Simulation summary

AlCuRu in #156, P = 9 GPa
functional: LAK
cell volume per atom: 13.2 Å^3/atom

O6PbSn5 in #99, +1.5% biaxial strain parallel to (001)
functional: rev-vdW-DF2
a-axis length: 3.929 Å
unit-cell parameter c: 14.51 Å
D_calc: 6.650 g/cm^3
mean nearest-neighbor separation: 2.264 Å
shortest Sn–X distance (X in the first shell): 2.250 Å
maximum first-shell Sn–neighbour separation r_max: 2.283 Å

Sn2InTaO6 in P4/mmm
functional: PET-OMat-S (machine-learned potential)
cell volume per atom: 14.0 Å^3/atom

Sr2AgO6I in Fm-3m
functional: GGA-PBEsol
remark: doubtful
formation energy: -1.56 eV atom⁻¹

MgTe2Zn in #115, +1.6% biaxial strain parallel to (110)
functional: GGA-PBE
calculated lowest direct band-gap energy E_dir: 1.373 eV

trigonal GeSb4Te7, -1% biaxial strain parallel to (0001)
functional: rev-vdW-DF2
strain energy per atom: 1.427 meV per atom
average in-plane stress (tensile positive): -0.729 GPa

La3NbO7 in Cmcm, -4.5% uniaxial strain along [100]
functional: MACE-MPA-0 (machine-learned potential)
strain energy per atom: 17.01 meV per atom
uniaxial stress σ (positive in tension): -7.520 GPa

N7NbTi4Zr2 in #166, P = 3 GPa
functional: LDA
calculated energy band gap: 0.00 eV

HfGe2SiO8 in C2/m
functional: SevenNet-0+D3(BJ) (machine-learned potential)
VRH shear modulus G: 121.6 GPa
Young's modulus (Voigt–Reuss–Hill average): 308.0 GPa

Si4Ti3V in #6
functional: LDA
density of states within about 0.2 eV of the Fermi energy: 0.521 states/eV per atom

GaAlO3 in R3c, +2.4% biaxial strain in the (0001) plane, other dimensions held
functional: GGA-PBEsol
mean nearest-neighbor separation: 1.920 Å
shortest O–X distance (X in the first shell): 1.913 Å
maximum first-shell O–neighbour separation r_max: 2.124 Å

O2Ti in #152
functional: GGA-PBE
remark: without LO-TO splitting
highest phonon wavenumber at q = 0 (without LO–TO splitting): 953 1/cm
measured: O2Ti (P42/mnm): highest zone-centre phonon 828 cm⁻¹ (300 K, polarised Raman)

FeNi2Pt3 in #10, +1.6% equibiaxial strain in (001), other strain components zero
functional: PET-OMat-S (machine-learned potential)
strain energy per atom: 4.503 meV per atom
average in-plane stress (tensile positive): 2.592 GPa

NiPd in #166
functional: MACE-MPA-0 (machine-learned potential)
cell volume per atom: 13.4 Å^3/atom

La4Ni3O10 in I4/mmm
functional: GGA-PBEsol
density of states within about 0.4 eV of the Fermi energy: 0.235 states/eV per atom
spin polarisation of the electronic states near the Fermi level: -4.70 %

Ge2IrNi3Si2 in #6, +1% biaxial strain parallel to (001)
functional: GGA-PBE
cell volume per atom: 13.7 Å^3/atom

antifluorite K2Te, P = 2 GPa
functional: GW (G0W0 from LDA)
calculated lowest direct band-gap energy E_dir: 3.914 eV

CGePb2 in #156
functional: rev-vdW-DF2
a-axis length: 3.623 Å
unit-cell parameter c: 25.49 Å
D_calc: 8.577 g/cm^3
mean nearest-neighbor separation: 2.571 Å
shortest Ge–X distance (X in the first shell): 2.837 Å
maximum first-shell Ge–neighbour separation r_max: 3.261 Å

Ge7Si3 in #8
functional: GGA-PBE
harmonic average of the effective mass of holes over crystal directions: 0.075 m₀

F4Na3Rb in #65, Imma site ordering, fraction of unlike pairs = 42%
functional: GGA-PBE
formation energy: -2.61 eV atom⁻¹

O6Si2Zr in #21, -3% biaxial strain parallel to (100)
functional: PET-OMAD-S (machine-learned potential)
cell volume per atom: 16.6 Å^3/atom

L12 Ir3Pa, +1.2% biaxial strain parallel to (001)
functional: WC
density of states within about 0.2 eV of the Fermi energy: 0.493 states/eV per atom
⟨vF⟩: 6.075 10⁵ m/s

Hg6SSe5 in #146
functional: PBE0
calculated energy band gap: 0.75 eV

MoSe2Te2W in #156, P = 4.5 GPa
functional: GLLB-SC
calculated lowest direct band-gap energy E_dir: 1.460 eV